Computed values

Task: estimate the r²SCAN result for the Mn-Rh-Pt-Sn compound MnRhPtSn [I-4m2].
Answer: density 12.45 g/cm^3, E_hull (compound itself excluded from the hull) 70 meV per atom, E_coh per atom 4.97 eV/atom and Fermi-level density of states 0.29 per eV per atom

Experiment gives La2O3 (Ia-3) a volume of 18.62 Å³/atom (diffraction).
Task: estimate the GGA-PBE result for A-type La2O3.
Answer: atomic volume 17 Å3/atom

Q: What does vdW-DF-cx give for ZrTiSe4S2 [Pm]?
A: The atomic volume is 21 Å3/atom.

Q: What does r2SCAN+U give for Rb2FeTiO4 [I-4]?
A: The atomic volume is 17 Å3/atom.

Task: estimate the HSE result for the silver indium tin sulfide AgInSn2S6 [P-31m].
Answer: calculated lowest direct bandgap 1.80 eV, density 4.64 g/cm^3 and E_hull (compound itself excluded from the hull) 58 meV per atom

Task: estimate the GGA-PBE result for HfIrSi [Pnma].
Answer: formation energy -1.1 eV/atom

Q: What does r2SCAN+U+rVV10 give for the rubidium vanadium chloride Rb2VCl6 [I4/mmm] (remark: the magnetic order is undecided)?
A: The net spin moment is 0.1 μ_B/atom.

Q: What does r2SCAN+rVV10 give for kesterite-type Cu2ZnSiSe4?
A: The atomic volume is 21 Å3/atom.

Task: estimate the r2SCAN+D4 result for the gold tantalum chloride AuTaCl7 [P1] (treated as non-magnetic).
Answer: formation energy -1.2 eV/atom

Experimentally, TmFeO3 (Pnma) has a density of 8.15 g/cm³ (orthorhombic perovskite).
Q: What does r²SCAN give for orthorhombic TmFeO3?
A: The density is 8.32 g/cm^3 and the E_hull (compound itself excluded from the hull) is -16 meV per atom.

Task: estimate the r²SCAN result for SrAcMnFeO6 [F-43m] (remark: the magnetic order is undecided).
Answer: net spin moment 0.8 μ_B/atom

Q: What does r²SCAN give for the iron cobalt arsenide Fe3CoAs4 [P21/m]?
A: The largest atom-resolved magnetic moment is 1.97 Bohr magnetons, the magnetization is 0.00 T, the Fermi-level spin polarization magnitude is 0.0 % and the E(lowest non-FM order) − E(FM) is -75 meV per magnetic atom.